Formula	Space group	System	Method	Remark	Result	lab value
MoIr2 intermetallic	I41/amd	(001) slab, 11.5 Å film	r2SCAN	-	surface energy 3.48 J/m²	-
ScIr2In intermetallic	P4/mmm	Au replacing Ir, 1 in 16	r2SCAN	-	density of states within about 0.4 eV of the Fermi level 0.270 states/eV per atom	-
FePt2 intermetallic	P-62m	(10-10) slab, 19.1 Å film	HSE06	doubtful: it includes the strain energy of another functional's geometry	surface energy 1.76 J/m²	-
WTiSiC3	P3m1	-	MS-PBEl	-	density of states within about 0.4 eV of the Fermi level 0.354 states/eV per atom	-
RbNa2Au3Bi2 intermetallic	R-3m	-	r2SCAN	-	hole mass (harmonic mean over directions) 0.090 m_e	-
FeO4Se	Pmn21	-	r2SCAN	not the ground state	volume 12.0 Å³ per atom	-
ordered Hf0.8Zr0.2Co(110) surface	P4/mmm	8.8 Å film	HSE06	-	density of states within about 0.2 eV of the Fermi level 0.480 states/eV per atom; spin polarisation near the Fermi level 9.27 %; largest spin moment on one atom 1.693 μB	-
MnIrPt2	P4/mmm	Ni substituting for Ir, 1 in 8	PBEsol	-	lattice constant a 3.811 Å; lattice constant c 3.866 Å; mean distance from the doped site to its 12 nearest neighbours 2.690 Å; change in volume per atom -0.653 %	-
lithium titanium oxide (LiTi3O6)	R3	neutral Li vacancy, 40-atom cell, from the pure elements	HSE06	doubtful: it includes the strain energy of another functional's geometry	formation energy 2.06 eV	-
VMo3 intermetallic	Fm-3m	(110) slab, 6.5 Å film	LDA	-	work function 5.26 eV	-
Sb2Te3	Fdd2	-	LDA	-	shear modulus (Hill average) 14.66 GPa; Young's modulus (Hill average) 37.51 GPa; Poisson's ratio (Hill average) 0.280; longitudinal speed of sound in a polycrystal 2.670 km/s; transverse speed of sound in a polycrystal 1.477 km/s; elastic Debye temperature 156.0 K	Sb2Te3 (R-3m): shear modulus 18 GPa (polycrystal, 300 K, resonant ultrasound), Young's modulus 45 GPa (polycrystal, 300 K, resonant ultrasound), longitudinal speed of sound 2.95 km/s (polycrystal, 300 K, resonant ultrasound), transverse speed of sound 1.75 km/s (polycrystal, 300 K, resonant ultrasound), Debye temperature 160 K
I2Sr2Te	P-3m1	Sb replacing Te, 1 in 7	r2SCAN	-	net spin moment of the cell 1 μB; largest spin moment on one atom 0.520 μB	-